First-principles data

r2SCAN+U gives Ca2 Mn1 O6 Os1 (space group P2$_{1}$/c) a density of 6.13 g/cm³ and an energy above competing phases of -13 meV/atom.
HSE06 gives LiSnTeI (space group P3m1) a theoretical least direct gap of 0.78 eV.
r2SCAN+rVV10 gives Sb2 Sr1 Zn1 (space group Pnma) a volume of 27.6 Å³ per atom. Experiment gives Sb2 Sr1 Zn1 (Pnma) a volume of 28.08 Å³/atom (diffraction).
r2SCAN+rVV10 gives Ag1 Cs1 O1 (space group I4/mmm) a density of 5.42 g/cm³ and a cohesive energy of 3.15 eV/atom. When Ag1 Cs1 O1 (KAgO type, I-4) is measured, the density is 5.26 g/cm³ (X-ray density).
r2SCAN predicts that Mn1 Ta1 (space group R-3m) has a volume of 15.2 Å³ per atom.
HSE06 predicts that Na4 O4 Si1 (space group Fddd) has a theoretical band gap of 4.66 eV.
r2SCAN+D4 gives GeAs (space group C2/m) a formation energy of 0.10 eV per atom.
PBE gives Sn1 Ti3 (space group Pm-3n) a theoretical band gap of 0.00 eV.
HSEsol gives Li1 Mo1 O2 (space group F-43m) a formation energy of -2.00 eV per atom.
r2SCAN gives B4 Ba1 Os4 (space group P4$_{2}$/n) a formation energy of -0.19 eV per atom.
r2SCAN+rVV10 predicts that Al1 Cu1 Ni1 Zr1 (space group F-43m) has a formation energy of -0.51 eV per atom.
r2SCAN predicts that Co1 Ge1 Na1 O4 (space group P2/m) has a shear modulus of 66 GPa and a Young's modulus of 164 GPa.